At the DFT-r2SCAN level, KRuIrO6 (space group P312) shows a mean atomic volume of 15.2 Å3/atom.
According to PBEsol ΔSCF, scaled to measurement, elpasolite Rb2NaYF6 (space group Fm-3m) has a first 4f-to-5d absorption energy E$_{abs}$ of Ce(III) of 4.06 eV and an emission energy E$_{em}$ of the 5d → 4f transition of Ce³⁺ of 3.22 eV.
According to DFT-HSE06, Hg2SiO4 (space group Fddd) has a computed band-gap energy of 3.23 eV.
According to DFT-r2SCAN, CoO(OH) (space group Pca21) has a magnetic moment per atom of 0.00 μ_B/atom.
According to r2SCANh, Lu$_2$SeF$_4$ (space group P4$_2$/mnm) has an E$_{form}$ of -3.81 eV per atom.
According to DFT-PBE, Sc2Zn3In (space group R-3m) has a magnetic moment per atom of 0.00 μ_B/atom.
According to DD-r2SCANH with spin-orbit coupling, AgBiW$_2$O$_8$ (silver bismuth tungsten oxide) (space group I$\bar{4}$) has an E$_g$^dir − E$_g$ (DD-r2SCANH) of 0.10 eV.
At the perturbation theory for the dielectric response (r2SCAN) level, anti-K2NiF4-type Ca$_4$Sb$_2$O shows an optical dielectric constant entering the Fröhlich polaron model of 7.71.